DFT results

HSEsol gives MgHg4STe4 (Imm2) a calculated band gap of 0.20 eV.

DFT (PBEsol) predicts that HgAl4As4Se (R3m) has a calculated band gap of 1.01 eV.

mBEEF gives SnGeS2 (Pm) a calculated band gap of 0.31 eV.

DFT (PBEsol) predicts that WNbSi2 (P4mm) has a calculated band gap of 0.00 eV.

Measurements on CuAlS2 (chalcopyrite, I-42d) at ambient pressure find a band gap of 3.49 eV (300 K, direct, electroreflectance). SCAN+rVV10 predicts that chalcopyrite CuAlS2 (pressurized to 2 GPa) has a calculated band gap of 2.22 eV.

Measurements on Al0.75Ga0.25N (alloy, wurtzite, P63mc) find a band gap of 5.25 eV (film, 300 K, deep-UV photoluminescence). DFT-LDA predicts that GaAl3N4 (Pmn21) has a calculated band gap of 3.66 eV.

r2SCAN meta-GGA gives RbVF3 (Pm-3m) a calculated band gap of 2.77 eV.

MS0 gives calcite CaCO3 (R-3c) (pressurized to 8 GPa) a calculated band gap of 5.97 eV.

r2SCANh predicts that Ba4N2BrI (R-3m) has a calculated band gap of 1.90 eV.

HISS predicts that SrZn2In (F-43m) has a calculated band gap of 0.00 eV.

HSE06 hybrid DFT predicts that Ba2Zn2SiPb (P-6m2) ([1-100]–[11-20] shear strain: +2.25%) has a calculated band gap of 0.00 eV.

PBE0 gives irarsite (IrAsS) (P213) a calculated band gap of 3.37 eV.

DFT (PBEsol) gives TiIrP (F-43m) (pressurized to 2 GPa) a calculated band gap of 0.87 eV.

LC-ωPBE gives SrAl2Te4 (P4/nbm) a calculated band gap of 6.32 eV.

RS-DDH predicts that YInF6 (Fm-3m) has a calculated band gap of 11.40 eV.

r2SCAN meta-GGA gives Cd2ZnS2Te (Imm2) a calculated band gap of 0.96 eV.

HISS gives IrIn6 (P4/mmm) a calculated band gap of 0.00 eV.

DD-PBE0 gives Cs4Cu4Te3Se (Cm) a calculated band gap of 3.24 eV.

PBEsol+SOC gives La3As2Sb (P-3m1) a calculated band gap of 0.00 eV.

When unstrained SiC (hexagonal, P63mc) is measured, the band gap is 2.86 eV (single crystal). GW (G0W0@r2SCAN) predicts that SiC (P-6m2) (-3% [0001] uniaxial strain, lateral dimensions fixed) has a calculated band gap of 2.45 eV.

DFT-LDA predicts that CsRbPb2STe2 (Cm) (+3.6% shear strain between [001] and [010]) has a calculated band gap of 0.85 eV.

HSE06 hybrid DFT gives MoWO6 (Cmm2) a calculated band gap of 2.52 eV.

HSE06 hybrid DFT predicts that Cd2HfO4 (C2/m) has a calculated band gap of 3.17 eV.

HSE06 hybrid DFT predicts that MgPtCuPb (F-43m) has a calculated band gap of 0.00 eV.